{"compound": "InTiF₅", "space_group": "Immm, No. 71", "system": "holes", "method": "HSE06 + spin-orbit coupling", "Seebeck coefficient at 900 K and a carrier concentration of 1e+18 cm⁻³ [μV K⁻¹]": 715, "Seebeck coefficient at 900 K and a carrier concentration of 1e+19 cm⁻³ [μV K⁻¹]": 517, "Seebeck coefficient at 900 K and a carrier concentration of 1e+20 cm⁻³ [μV K⁻¹]": 320, "Seebeck coefficient at 900 K and a carrier concentration of 1e+21 cm⁻³ [μV K⁻¹]": 132}
{"compound": "CaMgGa", "space_group": "P6̄2m, No. 189", "method": "r²SCAN", "resistivity ρa at T = 300 K [uOhm cm]": 39, "electrical resistivity along the c axis at 300 K [uOhm cm]": 17}
{"compound": "CaGa", "space_group": "Cmcm, No. 63", "method": "r²SCAN", "lattice vibrational free energy at 50 K [meV atom⁻¹]": 24, "lattice vibrational free energy at 100 K [meV atom⁻¹]": 20, "lattice vibrational free energy at 200 K [meV atom⁻¹]": -3, "lattice vibrational free energy at 298 K [meV atom⁻¹]": -37, "lattice vibrational free energy at 600 K [meV atom⁻¹]": -186, "lattice vibrational free energy at 1000 K [meV atom⁻¹]": -443}
{"compound": "Li₂SnTeO₆", "space_group": "Pnn2, No. 34", "method": "r²SCAN", "1D u_rms(Li) at 0 K [Å]": 0.093, "1D u_rms(Sn) at 0 K [Å]": 0.031, "1D u_rms(Te) at 0 K [Å]": 0.028, "1D u_rms(O) at 0 K [Å]": 0.055}
{"compound": "MoAl3", "space_group": "C2/m", "method": "r²SCAN", "1D u_rms(Mo) at 0 K [Å]": 0.031, "1D u_rms(Al) at 0 K [Å]": 0.049}
{"compound": "BaMg3(P2O7)2", "space_group": "P21/c", "method": "r²SCAN", "cV(298 K) [kJ/(kg K)]": 0.636}
{"compound": "LaAgTeS", "space_group": "R3̄m, No. 166", "system": "holes", "method": "HSE06 + spin-orbit coupling", "Seebeck coefficient at 300 K and a carrier concentration of 1e+18 cm⁻³ [μV K⁻¹]": 485, "Seebeck coefficient at 300 K and a carrier concentration of 1e+19 cm⁻³ [μV K⁻¹]": 288, "Seebeck coefficient at 300 K and a carrier concentration of 1e+20 cm⁻³ [μV K⁻¹]": 108, "Seebeck coefficient at 300 K and a carrier concentration of 1e+21 cm⁻³ [μV K⁻¹]": 35}
{"compound": "Li3In2(PO4)3", "space_group": "R-3", "system": "electrons", "method": "HSE06 + spin-orbit coupling", "largest ratio of power factor to scattering time at 300 K [×10¹⁰ W/(m K² s)]": 3.1, "largest ratio of power factor to scattering time at 600 K [×10¹⁰ W/(m K² s)]": 8.5, "largest ratio of power factor to scattering time at 900 K [×10¹⁰ W/(m K² s)]": 15}
{"compound": "Pb₂HgO₂I₂", "space_group": "C2/m, No. 12", "system": "at a temperature of 300 K", "method": "r²SCAN+rVV10", "median MFP of heat-carrying phonons [nm]": 9.9, "median speed of heat-carrying phonons [km s⁻¹]": 1.2, "median τ of heat-carrying phonons [ps]": 8.5}
{"compound": "Fe2P2O7", "space_group": "P-1", "method": "r²SCAN+U", "pressure dependence ∂νi/∂P of the highest-frequency vibration [cm-1/GPa]": 7.7, "mode gamma of the highest-energy phonon": 0.65, "bulk modulus (K) [GPa]": 94}
{"compound": "KSbO₂", "space_group": "C2/c, No. 15", "system": "at a temperature of 300 K", "method": "r²SCAN", "cubic-to-harmonic force ratio in percent at classical thermal displacements": 18, "four-phonon scattering as a percentage of all scattering of heat-carrying phonons": 15, "percentage of lattice thermal conductivity from wave-like tunnelling": 9}
{"compound": "FeIn₂O₄", "space_group": "I4₁/amd, No. 141", "system": "at a temperature of 300 K", "method": "r²SCAN+U", "lattice thermal conductivity (kL) [W/(m K)]": 11, "monoisotopic lattice thermal conductivity [W/(m K)]": 11, "κph with boundary scattering for 100 nm grains [W/(m K)]": 5.4, "lattice thermal diffusivity [mm²/s]": 4.1, "isochoric volumetric heat capacity [MJ/(m³ K)]": 2.58, "heat-capacity-weighted anharmonic phonon linewidth as a percentage of frequency": 2.0}
{"compound": "hexagonal gallium(II) sulfide", "method": "HSE06", "ε∞": 5.70, "refractive index": 2.39, "optical birefringence": 0.330, "reflectance R (hν < Eg)": 0.168, "αe [Å³ per formula unit]": 6.29, "expt.": "electronic permittivity = 7.2 (in the basal plane, at 295 K, by far-infrared transmission, on a single crystal), refractive index = 2.715 (at 633 nm)"}
{"compound": "CsNdO₂", "space_group": "P6₃/mmc, No. 194", "method": "r²SCAN", "volume per atom [Å³ per atom]": 20.3, "expt.": "volume = 20.03 Å³/atom (diffraction)"}
{"compound": "CaGaGe", "space_group": "P6₃/mmc, No. 194", "method": "HSE06 + spin-orbit coupling", "S_undoped(300 K) [μV K⁻¹]": -16, "S_undoped(600 K) [μV K⁻¹]": -32, "S_undoped(900 K) [μV K⁻¹]": -43}
{"compound": "RbTl4Cl5", "space_group": "Immm", "method": "r²SCAN+rVV10", "remark": "has imaginary modes", "wavenumber of the most imaginary phonon mode [cm^-1]": -20, "upper limit of the phonon spectrum [cm^-1]": 176, "highest zone-center longitudinal optical phonon frequency [cm^-1]": 176}
{"compound": "WCl4", "space_group": "P-1", "method": "HSE06", "ε∞": 3.90, "refractive index": 1.98, "optical birefringence": 0.382, "reflectance R (hν < Eg)": 0.108, "αe [Å³ per formula unit]": 14.5}
{"compound": "Ag₂CdGeS₄", "space_group": "I4̄2m, No. 121", "method": "r²SCAN + spin-orbit coupling", "remark": "The undoped crystal's own electrons and holes change the coefficient by 10 μV/K or more up to 10¹⁸ per cm³ at 900 K, and the second set's often at heavier doping and lower temperature too. Those values hang on the gap, and on giving electrons and holes the same relaxation time. r2SCAN usually makes a gap too narrow. HSE06 gives these bands a gap of 1.63 eV", "σ/τ (undoped, 600 K) [×10¹⁸ per Ω m s]": 0.00069, "σ/τ (undoped, 900 K) [×10¹⁸ per Ω m s]": 0.028}
{"compound": "CrZrSbO₆", "space_group": "P4₂nm, No. 102", "system": "at a temperature of 300 K", "method": "r²SCAN+U", "lattice thermal conductivity (kL) [W/(m K)]": 17, "monoisotopic lattice thermal conductivity [W/(m K)]": 17, "κph with boundary scattering for 100 nm grains [W/(m K)]": 9.3, "lattice thermal diffusivity [mm²/s]": 6.3, "isochoric volumetric heat capacity [MJ/(m³ K)]": 2.64, "heat-capacity-weighted anharmonic phonon linewidth as a percentage of frequency": 1.0}
{"compound": "cesium platinide", "space_group": "P6₃/mmc, No. 194", "method": "r²SCAN", "remark": "without LO-TO splitting", "highest Γ-point phonon frequency [cm^-1]": 81}
{"compound": "PdGeF₆", "space_group": "P3̄1c, No. 163", "system": "at a temperature of 300 K", "method": "r²SCAN", "frequency at 50% cumulative lattice thermal conductivity [cm^-1]": 46, "frequency at 90% cumulative lattice thermal conductivity [cm^-1]": 110}
{"compound": "K₂Ba₃Cu₂Sb₂S₁₀", "space_group": "C2/m, No. 12", "method": "r²SCAN and r²SCAN+rVV10", "ε∞": 5.67, "ionic permittivity": 7.34, "refractive index": 2.38, "optical birefringence": 0.313, "reflectance R (hν < Eg)": 0.167, "αe [Å³ per formula unit]": 69.1}
{"compound": "hexagonal barium bromide", "space_group": "P6̄2m, No. 189", "system": "holes", "method": "r²SCAN + spin-orbit coupling", "Seebeck coefficient at 300 K and a carrier concentration of 1e+18 cm⁻³ [μV K⁻¹]": 648, "Seebeck coefficient at 300 K and a carrier concentration of 1e+19 cm⁻³ [μV K⁻¹]": 450, "Seebeck coefficient at 300 K and a carrier concentration of 1e+20 cm⁻³ [μV K⁻¹]": 256, "Seebeck coefficient at 300 K and a carrier concentration of 1e+21 cm⁻³ [μV K⁻¹]": 91}
{"compound": "MgGa2GeO6", "space_group": "C2/c", "method": "r²SCAN", "1D u_rms(Mg) at 0 K [Å]": 0.060, "1D u_rms(Ga) at 0 K [Å]": 0.038, "1D u_rms(Ge) at 0 K [Å]": 0.036, "1D u_rms(O) at 0 K [Å]": 0.055}